Simulation summary

PET-MAD-S 1.6 (machine-learned potential) run on HfTiC2 (P4/mmm) finished: formation energy = -1.04 eV per atom
r2SCAN meta-GGA run on BaSrNbTiO6 (P4/mmm), 2 + 2 superlattice (remark: doubtful: the k-mesh, or the interpolation on it, may be too coarse) finished: density of states within about 0.4 eV of the Fermi level = 0.206 states/eV per atom
DFT (PBE) run on GeSi2 (I4_1/amd) finished: elastic constant C44 = 68.81 GPa, Poisson's ratio (Hill average) = 0.208, Vickers hardness (empirical estimate) = 8.705 GPa, longitudinal speed of sound in a polycrystal = 6.875 km/s, transverse speed of sound in a polycrystal = 4.173 km/s, elastic Debye temperature = 493.4 K
DFT (PBE) run on CrSiMo2N4 (P-6m2), 1 + 1 superlattice (remark: doubtful: it includes the strain energy of another functional's geometry) finished: formation energy = -0.20 eV per atom
DFT (PBE) run on MoWN2 (P3m1), 4 + 4 superlattice finished: formation energy = -0.29 eV per atom
RPBE run on WS2, sheet finished: ionization potential = 5.58 eV
PET-OMAD-S (machine-learned potential) run on Ti5Nb (Cm) finished: volume = 16.8 Å³ per atom
HSE06 hybrid DFT run on CrPCl, sheet (remark: doubtful) finished: electron affinity = 5.27 eV
r2SCAN+D3(BJ) run on MgI2, isolated sheet finished: electron affinity = 2.38 eV
SevenNet-0 (machine-learned potential) run on ZnFeCo2 (P4/mmm) finished: bulk modulus = 143 GPa
DFT (PBE) run on LuSbPNF2 (Pmm2), 1 + 1 superlattice finished: mean distance from P to its 2 nearest neighbours = 2.509 Å
GFN1-xTB (tight binding) run on rock-salt AlAs (Fm-3m) finished: volume = 16.6 Å³ per atom [measured: AlAs (F-43m): volume 22.67 Å³/atom (diffraction)]